Within GGA-PBE, the (11-20) surface of Ga2AlP3 (P3m1) (5.8 Å film) is found to have a surface energy σ of 0.85 J m⁻². The (001) surface of ZnSnO3 (C2/m) (22.9 Å film) was studied in GGA-PBE, where its ionization energy equals 7.70 eV. Within optB88-vdW, ordered Sn0.5Ge0.5 (P3m1, trigonal) is found to have a N(E) within ~0.4 eV of EF of 0.159 states/eV per atom. Si-site Zn in B2Mo5Si (Fmmm, orthorhombic) (1 in every 4 substituted) was studied in GGA-PBEsol, where its N(E) within ~0.4 eV of EF equals 0.588 states/eV per atom. A neutral La-on-Y antisite (next to 12 Al, 2 La and 2 Y) in LaY3Al8 (P-4m2) (24-atom cell, from the pure elements) was studied in GGA-PBE, where its formation energy equals 0.08 eV. Within rSCAN, a neutral Zn vacancy in wurtzite ZnSe (P63mc) (36-atom cell) (remark: doubtful: the moment doesn't fit the electron count, so bands are partly filled on this k-mesh) is found to have a cell spin magnetic moment of 0.976 μ_B and a largest local magnetic moment (spin contribution) of 0.134 μ_B. Experimentally, CoNi (alloy, Fm-3m) has an ordered moment of 1.8 μB (for Co, neutron diffuse scattering). Within r²SCAN, CoNi (P-6m2, hexagonal) is found to have a N(E) within ~0.4 eV of EF of 0.961 states/eV per atom, a spin polarization ratio near the Fermi energy of -69.56 % and a largest local magnetic moment (spin contribution) of 1.861 μ_B. Within r²SCAN, a neutral Y vacancy (site 2 of 2) in Y2TaNbO8 (C2) (24-atom cell, from the pure elements) is found to have a formation energy of 15.86 eV. C2SiW (R3m, rhombohedral) was studied in GGA-PBE, where its elastic constant C13 equals 115.5 GPa, its elastic constant C33 equals 437.3 GPa, its elastic constant C44 equals 82.65 GPa, its νH equals 0.277, its longitudinal sound speed in the polycrystalline material equals 6.710 km/s and its S-wave velocity of the polycrystalline material equals 3.725 km/s. A sheet of Bi3Sb2AsSe3Te6 was studied in GGA-PBEsol, where its E_mix (reference: BiSbSeTe2 and BiAsSeTe2 sheets of the same type) equals 8.502 meV per atom. the (001) Al3Ru2 surface (I4/mmm, tetragonal) (film 7.1 angstroms in thickness) was studied in GGA-PBE (remark: doubtful: the k-mesh, or the interpolation on it, may be too coarse), where its work function Φ equals 3.42 eV. Au-site Ag in AuZr2 (I4/mmm, tetragonal) (1 in every 9 substituted) was studied in SevenNet-l3i5 (machine-learned potential), where its substitutional energy equals 0.90 eV. Within GGA-PBEsol, Zn substituting for Si in B20 MnSi (P213) (6.25% Zn) is found to have a lattice parameter along the a axis of 4.486 Å, an avg. dopant–NN distance (13 neighbors) of 2.593 Å and a relative change in volume per atom of 0.960 %. Within rev-vdW-DF2, a two-dimensional crystal of Ge2S5SbSc (P3m1, trigonal) (2L) (remark: doubtful) is found to have an electron affinity (EA) of 6.61 eV. Measurements on In2Si2O7 (C2/m) find a = 6.626, b = 8.604, c = 4.707 Å (single crystal, 300 K, single-crystal X-ray diffraction, on the paper's own axes). thortveitite-type indium pyrosilicate was studied in GGA-PBEsol, where its lattice parameter along the a axis equals 6.634 Å, its lattice constant b equals 8.659 Å and its unit-cell edge length c equals 4.731 Å. A two-dimensional crystal of ordered Zn0.5Hg0.5TiO2Cl2 was studied in HSE (remark: doubtful), where its electron affinity (EA) equals 5.02 eV.